DFT results

| crystal | space group | case | theory | remark | result | experiment |
|---|---|---|---|---|---|---|
| cubic Ag7Cu | Fm-3m, #225 | point defect Au_Cu, 1 out of 4 | optB88-vdW | - | density of states within about 0.4 eV of the Fermi energy 0.264 states/eV per atom | - |
| hexagonal LiO | - | point defect Ta_Li (site 2 of 2), 1 out of 16 | r2SCANh | doubtful: the moment doesn't fit the electron count, so bands are partly filled on this k-mesh | calculated largest spacing between adjacent energy levels near the Fermi level 3.917 eV; calculated HOMO-LUMO gap 0.000 eV; net magnetic moment of the simulation cell (spin only) 1 μB; largest atomic spin magnetic moment 0.427 μB | undoped LiO (P63/mmc): optical gap 3.0 eV (powder, 295 K, UV/Vis diffuse reflectance) |
| (110) tetragonal MoCu surface | P4/mmm, #123 | d_slab = 9.0 Å | DFT (r2SCAN) | - | WF 4.28 eV | - |
| rhombohedral Y8C3NSe4 | R-3m, #166 | point defect Te_Se (site 1 of 2), 1 out of 8 | DFT (PBEsol) | - | density of states within about 0.4 eV of the Fermi energy 0.175 states/eV per atom | - |
| trigonal Zr8Ge2C3N3 | P-3m1, #164 | point defect C_N^0 (site 2 of 2), supercell of 48 atoms | r2SCAN-L | - | density of states within about 0.4 eV of the Fermi energy 0.298 states/eV per atom | - |
| InGa2PAs2 | P3m1 | neutral Ga interstitial, 36-atom cell, from the pure elements | DFT (r2SCAN) | doubtful | defect formation enthalpy ΔHf 2.66 eV | - |
| palmierite-type Sr3V2O8 | - | - | sX-LDA | - | calculated largest spacing between adjacent energy levels near the Fermi level 5.220 eV; calculated HOMO-LUMO gap 5.220 eV | band gap 3.45 eV (powder, 295 K, UV-visible diffuse reflectance) |
| (100) tetragonal BaAg2Zn2 surface | I4/mmm, #139 | d_slab = 9.4 Å | DFT (PBEsol) | - | density of states within about 0.2 eV of the Fermi energy 0.462 states/eV per atom | - |
| orthorhombic Y3CTe | Cmcm, #63 | - | DFT (PBEsol) | - | density of states within about 0.2 eV of the Fermi energy 0.815 states/eV per atom; Hill shear modulus 53.45 GPa; VRH Young's modulus 131.2 GPa; ν (Hill average) 0.227; longitudinal sound velocity vl (polycrystalline) 5.032 km/s; shear sound speed (polycrystalline) 2.991 km/s | - |
| (11-20) trigonal La2Pt2SbP surface | P3m1, #156 | d_slab = 4.4 Å | DFT (PBEsol) | - | calculated min. direct gap 0.361 eV | - |
| monoclinic NbMoS2Se2 | Cm, #8 | sheet, N = 2 layers | r2SCAN+D3(BJ)-ATM | - | density of states within about 0.2 eV of the Fermi energy 0.500 states/eV per atom | - |
| (010) orthorhombic MgZn2S2Se surface | Imm2, #44 | d_slab = 11.8 Å | SOGGA | - | electron affinity 3.72 eV | - |
| (100) monoclinic CsCu2Cl2I surface | P2_1/m, #11 | d_slab = 14.1 Å | DFT (r2SCAN) | - | surface energy γ 0.15 J/m² | - |
| tetragonal Hf2Cu2Ga | P4/mbm, #127 | - | r2SCAN+SOC | - | density of states within about 0.4 eV of the Fermi energy 0.540 states/eV per atom | - |
| monoclinic FrRbK2Br3Cl | Pm, #6 | - | PET-MAD-S 1.6 (machine-learned potential) | - | shear sound speed (polycrystalline) 1.474 km/s; Debye temperature from elastic constants 142.5 K | - |
| Sc3Cu2Zn | P-3m1 | neutral O interstitial, 36-atom cell, from the pure elements | DFT (r2SCAN) | - | defect formation enthalpy ΔHf -4.44 eV | - |
| Gd2Ti2O7 pyrochlore | - | point defect La_Gd, 1 out of 8 | SCAN0 | - | calculated largest spacing between adjacent energy levels near the Fermi level 5.578 eV; calculated HOMO-LUMO gap 5.578 eV; net magnetic moment of the simulation cell (spin only) 49 μB; largest atomic spin magnetic moment 6.861 μB | undoped Gd2Ti2O7 (cubic pyrochlore, Fd-3m): band gap 3.5 eV |
| NaScIn2Cl6 | R3 | Mg substituting for In (site 2 of 2), 1 in 8 | HISS | - | calculated largest spacing between adjacent energy levels near the Fermi level 3.904 eV; calculated HOMO-LUMO gap 0.102 eV; net magnetic moment of the simulation cell (spin only) 1 μB; largest atomic spin magnetic moment 0.228 μB | - |
| triclinic Rh2Cu5 | P-1, #2 | point defect v_Cu^0 (next to 9 Cu and 3 Rh), Cu-rich case, periodic cell with 28 atoms | DFT (PBEsol) | - | defect formation enthalpy ΔHf 1.51 eV | - |
| (010) orthorhombic ZnTe surface | Pmmn, #59 | d_slab = 13.2 Å | hybrid DFT (HSE06) | - | calculated min. direct gap 2.369 eV | bulk ZnTe (cubic, F-43m): band gap 2.26 eV (300 K) |
| SrMg6Ga2 | P4/mmm | neutral Sr vacancy, 36-atom cell | DFT (PBEsol) | - | density of states within about 0.4 eV of the Fermi energy 0.436 states/eV per atom | - |
| (100) tetragonal Ni3Ge surface | I4/mmm, #139 | d_slab = 5.4 Å | DFT (r2SCAN) | - | mean nearest-neighbour distance 2.407 Å; geometric slab thickness excluding atomic radii 3.722 Å; smallest interatomic separation 2.375 Å | - |
| tetragonal MgZn3O4 | I4/mmm, #139 | - | hybrid DFT (HSE06) | - | calculated bandgap energy 3.13 eV | MgZn3O4 (alloy, P63mc): band gap 3.83 eV (film, optical absorption) |
| orthorhombic In5PAs4 | Imm2, #44 | - | DFT (r2SCAN) | - | atomic volume 27.9 Å^3/atom | - |
| cubic Cr3As | Pm-3n, #223 | point defect H_i^0, 32-atom supercell, elemental reference states | OFR2 | doubtful: it includes the strain energy of another functional's geometry | defect formation enthalpy ΔHf 0.84 eV | - |
| Pt5AlSn | P4/mmm | neutral Pt interstitial, 28-atom cell, from the pure elements | PBEsol+SOC | - | defect formation enthalpy ΔHf 0.14 eV | - |
| B2 VRu | - | point defect Ca_V, doped with 12.5% calcium | DFT (r2SCAN) | - | a 3.037 Å; ⟨dNN⟩ (dopant site, 8-fold coordination) 2.742 Å; relative change in volume per atom 5.154 % | - |
| monoclinic SrCa3Zr4O12 | Pm, #6 | - | rigid-ion Morse (force field) | - | ΔH_mix relative to SrZrO3 (Pnma) and CaZrO3 (Pnma) 9.643 meV atom⁻¹ | - |
| K4InBr5 | I4/m | - | MACE-MPA-0 (machine-learned potential) | - | atomic volume 37.9 Å^3/atom | - |
| tetragonal CoIn6 | P4/mmm, #123 | point defect v_In^0 (site 2 of 3), In-rich case, periodic cell with 28 atoms | r2SCAN+rVV10 | - | defect formation enthalpy ΔHf 0.25 eV | - |
| monoclinic SnSi2Ge6C | Cm, #8 | - | hybrid DFT (HSE06) | - | atomic volume 20.8 Å^3/atom | - |
| trigonal K2IrF6 | P-3m1, #164 | point defect F_i^0, supercell of 27 atoms | DFT (r2SCAN) | - | calculated largest spacing between adjacent energy levels near the Fermi level 1.490 eV; calculated HOMO-LUMO gap 0.568 eV | - |